Simulation summary

| Compound | Space group | Case | Theory | Remark | Volume [Å³ per atom] | observed |
|---|---|---|---|---|---|---|
| CaMn2Zn3 | P6/mmm | - | DFT-PBE | - | 18 | - |
| TiNbCu4 | F-43m | +3% biaxial strain in the (001) plane | DFT (LDA) | - | 13 | - |
| CoCu2Al3 | P4/mmm | - | PET-OMat-S (machine-learned potential) | - | 13 | - |
| niobium oxyphosphate | C2/c | - | PET-OMat-S (machine-learned potential) | - | 14 | NbPO5 (P4/n): volume = 11.97 Å³/atom (diffraction) |
| VRuNiSi | I-4m2 | at 16 GPa | DFT-PBE | - | 12 | - |
| scandium(III) selenide | Pnma | - | DFT-r2SCAN | - | 21 | - |
| ZnAl2 | P-3m1 | - | DFT-PBE | doubtful: the k-mesh, or the interpolation on it, may be too coarse | 16 | - |
| HfTi2VS8 | Pmmm | -1% biaxial strain in the (100) plane | DFT-PBE | - | 20 | - |
| HfZr2Nb2N5 | R3m | -0.8% biaxial strain in the (0001) plane | DFT-r2SCAN | - | 11 | - |
| cadmium chromium sulfide thiospinel | - | spins alternating (001) planes | DFT-r2SCAN | - | 19 | CdCr2S4 (Fd-3m): volume = 19.05 Å³/atom (diffraction) |
| zirconium monosilicide | P63/mmc | - | DFT-PBEsol | - | 24 | ZrSi (Cmcm): volume = 17.49 Å³/atom (diffraction) |
| Ga3PAs2 | P3m1 | - | AM05 | - | 22 | - |